Calculated properties

## ScNiO3 (space group Pnma), spins ferromagnetic
TASK results
calculated energy band gap: 0.00 eV

## orthorhombic TaOsP (space group Pnma, orthorhombic)
DFT (r2SCAN) results
calculated energy band gap: 0.00 eV

## monoclinic Ni5Ge (space group C2/m, monoclinic), +2% (100) biaxial strain
PBEsol+DMFT results
calculated energy band gap: 0.00 eV

## rhombohedral Nb6Fe7 (space group R-3m, rhombohedral), at 4 GPa
HISS results
calculated energy band gap: 0.00 eV

## Sn3HfSSe7 (space group Cm), +1% uniaxial strain along [010], other dimensions held
hybrid DFT (HSE06) results
calculated energy band gap: 0.56 eV

## Ni3Cu3Ga2 (space group Pmmm), +3% biaxial strain in the (010) plane
DFT (r2SCAN) results
calculated energy band gap: 0.00 eV

## Ca2NCl (space group R-3m)
GLLB-SC results
calculated energy band gap: 4.87 eV

## cubic Zn4N (space group Pm-3m, cubic)
DFT (r2SCAN) results
calculated energy band gap: 0.00 eV

## monoclinic BiAsSe3 (space group P21/m, monoclinic)
PBEsol+D3(BJ) results
calculated energy band gap: 0.47 eV

## ZrSeTe (space group Immm), at 4.5 GPa
GAM results
calculated energy band gap: 0.00 eV

## hexagonal RbVBr3 (space group P63/mmc, hexagonal), +1.5% axial strain in the [1-100] direction
PBEsol0 results
calculated energy band gap: 3.87 eV

## tetragonal PdAgSn4 (space group P4/mmm, tetragonal)
r2SCAN+SOC results
calculated energy band gap: 0.00 eV

## trigonal HgMg7S6Se2 (space group P3m1, trigonal)
r2SCANh results
calculated energy band gap: 2.40 eV

## monoclinic AlTa2W8 (space group C2/m, monoclinic)
HISS results
calculated energy band gap: 0.00 eV

## D022 VPd3 (space group I4/mmm)
HSEsol results
calculated energy band gap: 0.00 eV

## LaYPt4Ni6 (space group Immm), no spin
hybrid DFT (HSE06) results
calculated energy band gap: 0.00 eV

## stannite Cu2CdGeSe4, +1.2% axial strain in the [110] direction
BLYP+D3 results
calculated energy band gap: 0.00 eV
expt.: unstrained Cu2CdGeSe4 (I-42m): band gap = 1.14 eV (powder, external quantum efficiency edge)

## triclinic CsNbI5Cl (space group P1, triclinic)
evGW0@r2SCAN results
calculated energy band gap: 1.87 eV

## Al8As7Sb (space group R3)
r2SCANh results
calculated energy band gap: 0.93 eV

## tetragonal HfIrSb (space group P4/nmm, tetragonal)
HSE12s results
calculated energy band gap: 0.00 eV

## K2PbCd2Te4 (space group C2/m), +2% uniaxial strain along [100]
TASK results
calculated energy band gap: 1.82 eV

## monoclinic Hf2Nb3Te4 (space group Cm, monoclinic), +2.4% [001]/[010] shear strain
HISS results
calculated energy band gap: 0.00 eV

## trigonal Pt2PdSe6 (space group P-31c, trigonal)
OFR2 results
calculated energy band gap: 0.00 eV

## orthorhombic IrPb (space group Cmcm, orthorhombic)
WC results
calculated energy band gap: 0.00 eV

## rhombohedral Sc4IrCu2Zn (space group R-3m, rhombohedral)
hybrid DFT (HSE06) results
calculated energy band gap: 0.00 eV

## Ti2Nb4Mo8AlAg (space group C2/m), +1.6% uniaxial strain along [100]
hybrid DFT (HSE06) results
calculated energy band gap: 0.00 eV

## LaCu3P2 (space group P-3m1)
DFT-LDA results
calculated energy band gap: 0.00 eV

## orthorhombic Hg7O3Cl2 (space group Pbcm, orthorhombic), under biaxial strain of +2% in the (001) plane, other dimensions fixed
DSH+SOC results
calculated energy band gap: 2.17 eV

## Be2HgZnTeSe3 (space group Cm), -0.8% biaxial strain in the (001) plane
hybrid DFT (HSE06) results
calculated energy band gap: 1.49 eV

## tetragonal NbIrCoAl (space group P42/mmc, tetragonal)
DFT (r2SCAN) results
calculated energy band gap: 0.00 eV

## tetragonal Cu2RhAl3 (space group P4/mmm, tetragonal), fixed Ru2RhAl3 cell
DFT-LDA results
calculated energy band gap: 0.00 eV

## tetragonal Ba5Sb2OTe (space group P4/mmm, tetragonal)
MN12-SX results
calculated energy band gap: 1.00 eV